First-principles data

PET-MAD-S 1.6+D3(BJ) (machine-learned potential) predicts that a (110)-oriented gallium phosphide surface (film 11.5 angstroms in thickness) has a surface energy of 1.05 J/m². When it is measured, the surface energy is 1.9 J/m² (zinc-blende, (110) face).
r2SCAN+rVV10 gives marcasite-type ruthenium diantimonide a theoretical occupied-unoccupied gap of 0.160 eV.
PBE+D3(BJ) gives a 2D form of Bi5SbTe9 (Cm) (thickness 1 layer) a mean nearest-neighbor separation of 3.069 Å, a vertical height h between the lowest and highest atoms of 7.603 Å, an a-axis lattice constant of 4.328 Å and a unit-cell parameter b of 22.52 Å.
PBE predicts that a (11-20)-oriented wurtzite indium arsenide surface (film 6.5 angstroms in thickness) has an IP of 5.21 eV. As measured, InAs (F-43m) has an ionisation energy of 5.42 eV.
SCAN gives a 2D form of BiSbI6 an IP of 6.42 eV.
rev-vdW-DF2 gives ordered Hf0.5Ti0.5SeTe (Pm) a volume per atom of 25.8 Å³/atom.
LDA gives ZnSiPAs (R3m) an a-axis lattice constant of 3.829 Å, a c lattice constant of 18.64 Å, a density ρ of 4.197 g cm⁻³, a mean nearest-neighbor separation of 2.263 Å and a shortest interatomic distance of 2.173 Å.
PBE gives B2 nickel monoaluminide (Pm-3m) a volume per atom of 12.1 Å³/atom. Experiment gives it a volume of 11.96 Å³/atom (diffraction).
LDA gives a (010)-oriented zinc silicate surface (Pbam) (film 14.0 angstroms in thickness) (remark: doubtful: it includes the strain energy of another functional's geometry) a surface energy of 1.54 J/m².
LDA predicts that V_N^0 (site 3 of 8) in ordered Ge1.5Si1.5N4 (P3) (28-atom cell, chemical potentials of the pure elements) (remark: doubtful: it includes the strain energy of another functional's geometry) has a defect formation energy of 6.23 eV.
MACE-MPA-0 (machine-learned potential) predicts that Al_Mg in akimotoite (magnesium metasilicate) (R-3) (1 of 8 replaced) has a ΔE_sub of 1.23 eV.
PBE predicts that Pb3Si2GeC6 (P31m) has an effective mass of electrons of 0.10 m0.
r2SCAN gives ordered AlSb0.4P0.2As0.4 (Cm) a harmonic mean of the directional hole effective masses of 0.354 m0.
r2SCAN+D3(BJ) predicts that Si_In in ordered In0.25Ga0.75Se (P3m1) (1 of 4 replaced) (remark: doubtful) has a c lattice constant of 16.15 Å and a ΔV_atom/V_atom of -1.156 %.
MS2 gives a sheet of BiSbSTe2 (R3m) (3 layers) (remark: doubtful) an IP of 6.01 eV.
LDA gives Na3AsSe4 (P-421c) an effective mass of electrons of 0.47 m0.
PET-OMat-S (machine-learned potential) predicts that V_Si^0 (site 3 of 5) in ordered Sn0.125Si0.875 (Cmm2) (24-atom host supercell, Sn-rich regime) has a defect formation energy of 3.52 eV.
LDA predicts that CoNi3GeSi3 (Pm) has a volume per atom of 11.7 Å³/atom.
PBEsol predicts that InGa3P4 (Cm) has an a-axis lattice constant of 13.00 Å, a unit-cell parameter b of 3.915 Å, a c lattice constant of 6.800 Å, a density ρ of 4.363 g cm⁻³, a mean nearest-neighbor separation of 2.369 Å and a β (conventional cell) of 99.92 deg.
PBE predicts that a (11-20)-oriented Sn2AsI surface (R-3m) (film 8.5 angstroms in thickness) (remark: doubtful: it includes the strain energy of another functional's geometry) has a surface energy of 0.24 J/m².
SCAN gives a (001)-oriented rock-salt sodium fluoride surface (film 6.9 angstroms in thickness) an IP of 7.21 eV.
PBEsol predicts that Ga4AsN3 (P-43m) has a bulk modulus B0 of 136 GPa.
r2SCAN predicts that V_Pb^0 in Pb2AlNbO6 (Pm) (30-atom simulation cell) has a mean outward displacement of first-shell atoms from the defect site of 0.049 Å and a largest displacement of a host atom of 0.749 Å.
vdW-DF-cx predicts that Ga_As^0 (next to 4 Ga) in ordered Ga0.8Al0.2As (Imm2) (30-atom cell, chemical potentials of the pure elements) (remark: doubtful: it includes the strain energy of another functional's geometry) has a defect formation energy of 1.97 eV.
PBEsol gives a (010)-oriented FePdNi surface (Imm2) (film 7.0 angstroms in thickness) a surface energy of 2.44 J/m².
optB86b-vdW gives a 2D form of Si4H (fluorine replacing the outermost hydrogen) an IP of 6.80 eV.
PBE predicts that Zr3TeS2 (R32) has an E_f of -1.28 eV/atom.
PBEsol predicts that Cd3ZnTeSe3 (R3m) has a harmonic mean of the directional hole effective masses of 0.169 m0, a modulus of rigidity (Hill average) of 15.52 GPa, a Hill Young's modulus EH of 42.39 GPa, a frequency of the highest optical mode at Γ in the computed cell of 203.2 cm⁻¹, a mixing energy relative to Cd3ZnSe4 and Cd3ZnTe4 in the P-43m structure of 11.87 meV per atom and a Hill-averaged Poisson ratio of 0.366.
r2SCAN+rVV10 gives Si substituting for Ga in AlGa3P4 (P-43m) (1 in 12) a ΔE_sub of 1.66 eV.
PBE gives As_Si (next to 4 Pd, 2 Pt and 2 Si) in PtPdSi2 (Pmc21) (12.5% As-doped, at a (010) biaxial strain of +2.4% (ordered structure's axes)) a D(E) averaged from about 0.4 eV below to about 0.4 eV above EF of 0.314 states/eV per atom.
HSE06 gives a sheet of 6H-CdI2 (P3m1) (2 layers) an electron affinity of 3.62 eV.
optB88-vdW gives the (10-10) surface of Au5CuSn6 (P-3m1) (7.6 Å film) (remark: doubtful: it includes the strain energy of another functional's geometry) a surface energy of 0.88 J/m².